Computed values

MgAgP (F-43m, cubic); DFT (r2SCAN); formation enthalpy -0.20 eV per atom
Nb8C7 (Fm-3m, cubic); DFT (r2SCAN); cell volume per atom 11.9 Å3/atom
MgNb2N3 (P63/mmc, hexagonal); DFT (r2SCAN) (remark: the magnetic order is undecided); magnetic moment 0.09 μB/atom
GeS (Cmc21), temperature: 300, mass of: Ge, mass: 32.1; Boltzmann equation in r2SCAN+D4, with Ge's mass set to 32.1; r2SCAN Boltzmann-transport lattice thermal conductivity κ_lat at 300 K, averaged over x, y and z, with the mass of one element artificially changed 9.20 W m⁻¹ K⁻¹; largest eigenvalue of κ_lat (r2SCAN, phonon BTE, T = 300 K, one element's mass altered) 17.17 W m⁻¹ K⁻¹; κ_lat along the lowest-conductivity axis (T = 300 K, BTE, r²SCAN, mass of one atomic species changed) 3.00 W m⁻¹ K⁻¹; ratio of κph along the most conductive direction to that along the least conductive at 300 K with one element assigned a different mass (Boltzmann transport, r²SCAN meta-GGA) 5.73; mean phonon thermal conductivity of the isotopically pure crystal at 300 K from the Boltzmann transport equation in r2SCAN, with the mass of one element altered 9.44 W m⁻¹ K⁻¹; mean phonon Γ/ω at 300 K (r2SCAN BTE, atomic mass of one species altered) 1.08 %
GaZr6N4 (Cmcm, orthorhombic); DFT (r2SCAN); unscreened plasma frequency ωp from the r²SCAN functional 3.57 eV; electrical resistivity of a square nanowire 8 nm wide at 300 K (r2SCAN) 49.7 uOhm cm; phonon contribution to the resistivity at 77 K (Ziman formula, r2SCAN meta-GGA) 6.47 uOhm cm; Drude relaxation time at 300 K (r2SCAN) 6.4 fs; temperature coefficient of the phonon-limited resistivity at 300 K in r2SCAN 0.412 % per K; ratio of the largest to the smallest principal resistivity 2.83
Mg2CuAgSb2 (I-4c2); r2SCAN+rVV10; magnetic moment 0.00 μB/atom
CaZnSiH (P4/nmm, tetragonal); DFT (r2SCAN); Fermi velocity (RMS average) 7.17 10⁵ m/s; ωp,mid/ωp,min 1.7
PrNiIn4 (Cmcm, orthorhombic); DFT (r2SCAN); spin polarization P of the electric current (P < 0 for minority spin) 0.00 %; smallest principal plasma frequency 3.10 eV; maximum plasma frequency over all directions 4.74 eV; resistivity × mean free path (ρλ) 20.1 10⁻¹⁶ Ω m²; resistivity–mean free path product along the most favorable axis 15.6 10⁻¹⁶ Ω m²; ρ0λ along the worst transport axis 31.5 10⁻¹⁶ Ω m²
Y2Mo2O7 (I41/a, tetragonal); r2SCAN+U; computed direct band gap 1.26 eV
CuZn2GaS4 (I-42m, tetragonal); DFT (r2SCAN); shear modulus μ 37 GPa; elastic modulus 97 GPa
CsTlIn2O4 (I-4, tetragonal); DD-r2SCANH with spin-orbit coupling; DD-r2SCANH minimum direct gap minus fundamental gap 0.29 eV
NaCuInAlTe4 (I-4, tetragonal); r2SCAN+rVV10; shear modulus μ 12 GPa; elastic modulus 33 GPa
MgCd4Te5 (I-4m2); hybrid DFT (HSE06); computed bandgap 1.85 eV
NaF3 (P-3c1, trigonal); hybrid DFT (HSE06); computed bandgap 4.07 eV
Cs2YAuBi2 (Ibam, orthorhombic); hybrid DFT (HSE06); computed bandgap 1.50 eV
Cu3Ta2O8 (P-1); r2SCAN+U; B0 129 GPa
HfTaHgC (R3m, rhombohedral); DFT (PBEsol); shear modulus μ 82 GPa; elastic modulus 212 GPa
WMoSe2S2 (Pm, monoclinic); r2SCAN+rVV10; computed bandgap 1.00 eV [experiment: WMoSe2S2 (alloy, P63/mmc): optical gap = 1.74 eV (nanostructure, UV-Vis absorbance)]
W2Re2CN (P-6m2, hexagonal); DFT (PBEsol); ρ_calc 18.17 g/cm^3; density of states at the Fermi level 0.35 per eV per atom
V2BS (P63/mmc, hexagonal), spin-orbit: if heavy; DFT (r2SCAN); r2SCAN electron-phonon resistivity at 300 K in the lowest-resistivity direction, including any SOC correction 17.46 uOhm cm; r2SCAN electrical resistivity anisotropy ratio (max/min, including any SOC correction) 1.44; ρph(77 K) from Ziman's formula (r2SCAN, with any SOC correction) 1.54 uOhm cm; temperature coefficient of the phonon-limited resistivity at 300 K (r2SCAN, with any spin-orbit correction) 0.430 % per K; r2SCAN Drude scattering time τ of electrons at 300 K, including any SOC correction 12.3 fs; plasma energy ħω_p calculated with r2SCAN, including any SOC shift 4.26 eV
Sc7ZrNb2N10 (R-3m, rhombohedral); DFT (r2SCAN); cell volume per atom 11.2 Å3/atom
NiAlO2 (C2/m, monoclinic); DFT (r2SCAN); magnetic moment 0.00 μB/atom
LiBrO3 (Pnma, orthorhombic); DFT (r2SCAN); shear modulus μ 28 GPa; elastic modulus 69 GPa
Li2InAl (R-3m, rhombohedral), (01-18) slab; DFT (r2SCAN); workfunction 3.94 eV
scheelite-type yttrium orthoarsenate; r2SCAN, quasi-harmonic to first order; r2SCAN-calculated average linear thermal expansivity at T = 300 K 6.8 ×10⁻⁶ K⁻¹; r2SCAN average linear TEC in the range 300–1000 K 8.1 ×10⁻⁶ K⁻¹; r2SCAN-calculated mean Grüneisen constant at 300 K 1.23; r2SCAN thermal pressure coefficient at 300 K 3.14 MPa/K
Cu2CdP8 (C2/c, monoclinic); r2SCAN+rVV10; cell volume per atom 18.4 Å3/atom
Ba2SiP4 (I-42d); TASK; computed difference between the minimum direct gap and the fundamental gap with the TASK functional 0.25 eV
Na3MgAs (P-3m1, trigonal); DFT (r2SCAN); magnetic moment 0.00 μB/atom
K5(O2)Br3 (C2/m, monoclinic); r2SCAN+rVV10; ρ_calc 2.58 g/cm^3; energy above the lowest-energy combination of other phases 36 meV/atom; E_coh 3.12 eV per atom
lanthanum orthotantalate (LaTaO4) (Pbca, orthorhombic); r2SCANh; cell volume per atom 13.8 Å3/atom [experiment: volume = 13.66 Å³/atom (diffraction)]
Na2BeSe2 (Ibam, orthorhombic), bands: hse06, direction: fastest, kelvin: 300, field: 100, length: 50; ensemble Monte Carlo (on r2SCAN's valleys corrected by HSE06); Monte Carlo electron mobility along the field 160 cm²/Vs
NiPd2Sn4 (R-3m, rhombohedral); DFT (r2SCAN); computed bandgap 0.00 eV